## IrPtSi₂ in Pmn2₁, (1 0 0) slab, film 7.1 angstroms in thickness
MS2 results
density of states N(E) averaged over approximately EF ± 0.4 eV: 0.434 states/eV per atom

## Pb4HfTiSn2O12 in I4mm
DFT-PBEsol results
calculated Eg: 2.2 eV

## ZrSn₂Se₆ in C2/m, nanosheet, 2 monolayers
optB86b-vdW results
electron affinity (EA): 5.8 eV

## rutile-type SiO₂, (1 1 0) slab, film 6.0 angstroms in thickness
DFT (r2SCAN) results
ionization potential: 8.5 eV
lab value: SiO2 (amorphous): ionisation energy 9.4 eV

## R-Nb₂O₅, (1 0 0) slab, film 19.4 angstroms in thickness
LAK results
ionization potential: 6.2 eV
lab value: Nb2O5 (phase not stated): ionisation energy 7.79 eV

## NaPtInPb in F4̄3m, (1 1 0) slab, film 4.9 angstroms in thickness
PET-OMAD-S (machine-learned potential) results
specific surface energy: 0.3 J m-2

## zinc-blende Si₀.₅Ge₀.₅ in F4̄3m, (1 1 0) slab, slab thickness 7.9 Å, H-passivated
DFT (r2SCAN) results
centre-to-centre vertical distance between the film's highest and lowest atoms other than hydrogen: 5.839 Å
shortest distance between non-H atoms: 2.389 Å

## CuPt-ordered In₀.₅Al₀.₅P, (112̄0) slab, film 6.1 angstroms in thickness
DFT (r2SCAN) results
calculated lowest direct band-gap energy E_dir: 0.885 eV
lab value: In0.5Al0.5P (zincblende random alloy, F-43m): smallest direct gap 2.6 eV (film, low-temperature optical absorption)

## WSTe in R3m
PBE0@PBE results
calculated Eg: 1.5 eV

## TiTaNb₂C₂ in P3m1, neutral titanium vacancy (VTi), 24-site supercell, all Δμ = 0 relative to the elemental phases
DFT-PBEsol results
formation energy: 5.0 eV

## Bi₂O₂Se in I4/mmm, (1 0 1) slab, film 11.2 angstroms in thickness
DFT (LDA) results
electron affinity (EA): 3.7 eV

## HfZrO4 in Pmmn, (100) surface, 7.2 Å film
rev-vdW-DF2 results
remark: doubtful: it includes the strain energy of another functional's geometry
specific surface energy: 1.3 J m-2